First-principles data

CHGNet 0.3.0 (machine-learned potential) gives spinel ZnIn2O4 (uniaxial strain ε = -1% along [111]) an E_strained − E_unstrained of 0.485 meV atom⁻¹ and a uniaxial stress σ (positive in tension) of -1.146 GPa. PBEsol predicts that cesium lithium lanthanum fluoride (Cs2LiLaF6) (Fm-3m) has a bulk modulus B of 35 GPa. PBE predicts that cadmium mercury sulfide (CdHgS2) (Pmm2) (-2% isotropic strain within the (100) plane) has an E_strained − E_unstrained of 5.704 meV atom⁻¹ and a mean in-plane normal stress in the tension-positive convention of -1.618 GPa. MACE-MPA-0 (machine-learned potential) predicts that Mg4TeSe3 (R3m) has a lowest q = 0 optical phonon frequency ν_opt (minus sign if imaginary) of 34.84 1/cm. PBE predicts that rh-In2O3 (+1.2% isotropic strain within the (0001) plane) (remark: doubtful) has an orientationally averaged electronic relative permittivity εr,∞ of 5.524 and an isotropically averaged refractive index n(λ → ∞) of 2.350. As measured, unstrained In2O3 (Ia-3) has an electronic permittivity of 3.95 and a refractive index of 1.95 (at 1250 nm). PET-MAD-S 1.6 (machine-learned potential) gives Sc2Nb2CN3 (R-3m) (-1% biaxial strain in the (0001) plane) a volume per atom of 11.2 A^3/atom. r2SCAN predicts that magnesium hafnium oxide (MgHf2O5) (Cmcm) has a ΔEf of -3.55 eV atom⁻¹. PBE predicts that tin germanide (SnGe7) (R3m) (+3% equibiaxial strain in (0001), other strain components zero) has a DOS near EF (about ±0.2 eV) of 0.080 states/eV per atom, an E_strained − E_unstrained of 18.06 meV atom⁻¹ and a mean in-plane normal stress in the tension-positive convention of 3.429 GPa. MS2 gives rock-salt ScN a volume per atom of 11.4 A^3/atom. Experiment gives ScN (Fm-3m) a volume of 11.39 Å³/atom (diffraction). PET-OMat-S (machine-learned potential) gives YSc2B3N6 (C2) a lowest q = 0 optical phonon frequency ν_opt (minus sign if imaginary) of -85.93 1/cm. PBE predicts that MgZn2-type ScFe2 (-2% isotropic strain within the (10-10) plane) has a DOS near EF (about ±0.4 eV) of 0.937 states/eV per atom, a spin polarization near EF of 3.65 % and a largest local spin magnetic moment μ_spin of 1.449 μ_B. r2SCAN gives molybdenum arsenide (MoAs) (I4_1md) (at the lattice parameters of TaAs) a ⟨dNN⟩ of 2.615 Å and a Mo-site bond length averaged over the 6 nearest neighbours of 2.618 Å. PBE+rVV10L gives cadmium tungsten molybdenum oxide (Cd2WMoO8) (P2) (under uniaxial strain of +2.4% in the [001] direction, other dimensions fixed) an E_strained − E_unstrained of 4.462 meV atom⁻¹ and a uniaxial stress σ (positive in tension) of 4.885 GPa. MACE-MPA-0 (machine-learned potential) gives L12 Pt3Sn a lowest q = 0 optical phonon frequency ν_opt (minus sign if imaginary) of 81.45 1/cm. MACE-MPA-0 (machine-learned potential) predicts that potassium molybdenum aluminum fluoride (KMoAl2F6) (Fm-3m) has a lowest q = 0 optical phonon frequency ν_opt (minus sign if imaginary) of -116.8 1/cm. PBEsol gives nickel germanide (Ni5Ge3) (C2/c) (under uniaxial strain of +2% in the [001] direction, other dimensions fixed) a DOS near EF (about ±0.4 eV) of 0.536 states/eV per atom, an E_strained − E_unstrained of 3.637 meV atom⁻¹ and a uniaxial stress σ (positive in tension) of 4.837 GPa. PBE gives GeSiN2O (P21) (+1.2% biaxial strain in the (001) plane) a conduction-band effective mass of 0.42 m_e. PBE+D3(BJ) gives LiGaNCl (R3m) (at the lattice parameters of LiInNCl) a ⟨dNN⟩ of 2.142 Å and a Ga-site bond length averaged over the 3 nearest neighbours of 2.025 Å. LDA predicts that Sn (Pm-3m) has a volume per atom of 27.0 A^3/atom. In the lab, Sn (I41/amd) shows a volume of 27.05 Å³/atom (diffraction). rev-vdW-DF2 gives Pt3In2 (P63/mmc) (-2.25% uniaxial strain along [0001]) a DOS near EF (about ±0.4 eV) of 0.199 states/eV per atom. PBEsol gives PdSiAs (F-43m) a DOS near EF (about ±0.2 eV) of 0.531 states/eV per atom and an avg. Fermi velocity vF of 6.842 10⁵ m/s. r2SCAN gives bismuth sulfide (Bi2S3) (R-3) a volume per atom of 29.4 A^3/atom. Measurements on Bi2S3 (Pnma) find a volume of 24.91 Å³/atom (diffraction). SevenNet-0+D3(BJ) (machine-learned potential) gives hexagonal Gd2O3 (uniaxial strain ε = +1.6% along [0001]) an E_strained − E_unstrained of 1.259 meV atom⁻¹ and a uniaxial stress σ (positive in tension) of 1.835 GPa. SevenNet-l3i5 (machine-learned potential) predicts that zirconium hafnium oxide (Zr4HfO10) (Immm) (remark: without LO-TO splitting) has a highest phonon wavenumber at q = 0 (without LO–TO splitting) of 636 1/cm.